First-principles data

manganese phosphorus trisulfide (C2/m) / PBE / highest spin magnetic moment among all atomic sites 4.085 μB [experiment: ordered moment 4.43 μB (for Mn, by neutron diffraction)]
hcp aluminum / rev-vdW-DF2 / V/N 17 Å³ per atom [experiment: Al (Fm-3m): volume 16.41 Å³/atom (diffraction)]
ordered Ga$_{0.6}$In$_{0.4}$Sb (R3m) / vdW-DF2 / calculated band gap 0.0 eV [experiment: Ga0.6In0.4Sb (alloy, F-43m): band gap 0.4 eV (polycrystal, 300 K, electrical and optical)]
Ba2TiSnO6 (P4/mmm), +3% biaxial strain in the (001) plane / rigid-ion Morse (force field) / strain energy per atom 17.50 meV atom⁻¹ / average of the two in-plane principal stresses (tension taken as positive) 6.613 GPa
MgCaAsI (Pmm2), +3% equibiaxial strain in (001) / GW (G₀W₀@PBE) / calculated smallest direct gap 2.296 eV
ordered In$_{0.5}$Ga$_{0.5}$P (Pmn2$_{1}$), -2.25% biaxial strain in (001), no Poisson relaxation / PBE / strain energy per atom 11.88 meV atom⁻¹ / average of the two in-plane principal stresses (tension taken as positive) -3.781 GPa
CsRbPdBr5F (Imm2) / r2SCAN / calculated band gap 0.8 eV
WTiCN (R3m) / PET-MAD-S 1.6 (machine-learned potential) / bulk elastic modulus 262 GPa
AgCoTe$_{4}$ (P2$_{1}$/c) / PET-OMat-S (machine-learned potential) / VRH shear modulus G 23.74 GPa / polycrystalline Young's modulus (Hill) 62.86 GPa / isotropic Poisson ratio (VRH) 0.324 / speed of sound (longitudinal, polycrystalline) 3.467 km/s / shear sound speed (polycrystalline) 1.769 km/s / θ$_{D}$ from elastic constants 202.6 K
ZrO2 (P42/nmc), at 2.5 GPa / PBEsol / V/N 11 Å³ per atom [experiment: ZrO2 (P42/nmc) at ambient pressure: volume 11.16 Å³/atom (diffraction)]
perovskite potassium cobalt fluoride (Pm$\bar{3}$m) / PBEsol (remark: not the ground state) / theoretical density 3.940 g/cc / average nearest-neighbor distance 2.181 Å / lattice parameter a 4.028 Å / mean distance d$_{avg}$ of the 6 nearest atoms from the Co site 2.014 Å [experiment: density 3.82 g/cm³ (perovskite), a = 4.069 Å (perovskite, 298 K, cubic or pseudocubic cell)]
MnPd (P4/mmm) / BLYP / net magnetization 0.0 μB per atom
AlBN$_{2}$ (P3m1), -1.2% equibiaxial strain in (0001) / PW91 / ε$_{∞}$ (isotropic average) 4.885
ordered W$_{0.75}$Mo$_{0.25}$S$_{1.75}$Se$_{0.25}$ (P3m1), ε_[1$\bar{1}$00] = -1%, uniaxial / PBE (remark: doubtful) / effective mass of electrons 0.59 m_e
CdPbSSe (R3m) / PBE0 / calculated smallest direct gap 2.421 eV
NbRuO$_{4}$ (Cmmm), ε_[100] = +1.2%, uniaxial / LDA / V/N 11 Å³ per atom
ordered Mg$_{0.5}$Cd$_{0.5}$Se (I$\bar{4}$2d) / PBEsol / second-order elastic constant C$_{33}$ 62.17 GPa / second-order elastic constant C$_{44}$ 21.71 GPa
ordered Zn$_{1.5}$Mg$_{1.5}$N$_{2}$ (P2/m) / PBEsol / effective mass of electrons 0.20 m_e
YLuCl6, sheet / PBEsol (remark: without LO-TO splitting) / highest-frequency Γ mode without LO–TO splitting 293 cm-1
cubic aluminum arsenide, ε_[111] = +0.75%, uniaxial / RPBE / m$_{h}$* (harmonic average over directions) 0.240 m_e
Ga$_{2}$AsCl (Pmn2$_{1}$), +1% equibiaxial strain in (001) / PBEsol (remark: doubtful) / effective mass of electrons 0.24 m_e
Sr2TiMnO6 (P4/mmm), +1.6% biaxial strain in the (001) plane, other dimensions held / SCAN (remark: not the ground state; doubtful) / density of states within about 0.2 eV of the Fermi energy 0.028 states/eV per atom / spin polarization around the Fermi energy -32.26 %
GaReBe$_{4}$ (F$\bar{4}$3m), ε_[111] = +3%, uniaxial / SevenNet-l3i5 (machine-learned potential) / strain energy per atom -1.754 meV atom⁻¹ / σ (uniaxial, tension positive) 0.193 GPa
cadmium iodide, 2D form, strained +2% along both in-plane axes / MACE-MPA-0 (machine-learned potential) / strain energy per atom 3.746 meV atom⁻¹ / mean in-plane 2D stress (positive = tensile) 0.528 N/m